Simulation summary

La6MoO12 (R-3), at 6 GPa
functional: PBEsol
calculated minimum direct band gap: 2.426 eV

Pb2AlTaO6 (P4/mmm)
functional: HSE06
calculated minimum direct band gap: 2.553 eV

Cu<sub>2</sub>ZnSiSSe<sub>3</sub> (Cm), (001)-plane biaxial strain: +0.8%
functional: PBE0
calculated minimum direct band gap: 2.401 eV
elastic strain energy: 0.731 meV/atom
average in-plane stress (tensile positive): 0.706 GPa

Ga2AlN3 (P3m1), at 5 GPa
functional: BLYP
calculated minimum direct band gap: 2.753 eV
experimental value: Ga2AlN3 (alloy, P63mc): band gap 4.09 eV (film, photoluminescence peak)

KBaBiI<sub>6</sub> (P312)
functional: DD-PBE0
calculated minimum direct band gap: 4.589 eV

Cs<sub>2</sub>TlCl<sub>3</sub> (Immm), (001)-plane biaxial strain: +1.5%
functional: r2SCAN
calculated minimum direct band gap: 4.551 eV

BeZnTe<sub>2</sub> (R3m), (0001)-plane biaxial strain: +1.5%
functional: DD-PBE0
calculated minimum direct band gap: 2.680 eV

K2TlTaSe4 (I-42m)
functional: r2SCAN+D3(BJ)-ATM
calculated minimum direct band gap: 2.414 eV